PBEsol+SOC run on orthorhombic CoPd [#51], under 20 GPa pressure finished: density of electronic states g(E) within roughly 0.2 eV on either side of the Fermi level = 1.032 states/eV per atom, maximum atom-resolved spin moment = 1.828 Bohr magnetons, largest single-atom μ_orb (magnitude) = 0.081 Bohr magnetons; vs measured: CoPd (phase not stated) at ambient pressure: ordered moment 1.97 μB (for Co, neutron diffraction)
HSE12 run on Ba2CaSb2 [P-3m1] finished: calculated energy band gap = 0.93 eV
vdW-DF-cx run on monoclinic AlGaO₃ [#15] finished: calculated energy band gap = 2.99 eV; vs measured: AlGaO3 (alloy, R-3c): band gap 6.45 eV (film, XPS energy-loss onset)
r2SCAN run on ordered W₀.₅Mo₀.₅S₁.₅Te₀.₅, freestanding sheet, under an in-plane biaxial strain of +3.2% (remark: doubtful) finished: ionization energy = 5.83 eV
AM05 run on hexagonal Pd₇AuIn₄ [#187] (remark: doubtful: it includes the strain energy of another functional's geometry) finished: formation enthalpy = -0.46 eV per atom
r2SCAN run on tetragonal ordered SnSe₀.₈Te₀.₂ [#139] finished: formation enthalpy = -0.36 eV per atom
MACE-MPA-0 (machine-learned potential) run on rhombohedral CoPd₂Pt₄ [#160] (remark: without LO-TO splitting) finished: ω_max(Γ) = 235 cm-1
PBEsol+DMFT run on orthorhombic LaFeIrSi₂ [#22], I4̄m2-type ordering finished: largest paramagnetic-state d-shell local moment at long times = 0.270 Bohr magnetons, largest instantaneous d-shell magnetic moment = 1.727 Bohr magnetons, quasiparticle mass enhancement 1/Z = 1.231
PBEsol run on monoclinic CrIr₂Te₄ [#12] finished: formation enthalpy = -0.15 eV per atom
rev-vdW-DF2 run on SnSe [P63/mmc] finished: volume = 27.7 Å³ per atom; vs measured: SnSe (Fm-3m): volume 27.27 Å³/atom (diffraction)
r2SCAN run on orthorhombic Pt₂Ni [#71], NSP calculation finished: density of electronic states g(E) within roughly 0.4 eV on either side of the Fermi level = 1.691 states/eV per atom, total energy relative to the FM-initialised calculation = 154.3 meV per Ni atom
RPA@r2SCAN run on trigonal WSe₂ [#164], under 8 GPa pressure finished: H − H(P6̄m2) = 168.8 meV per atom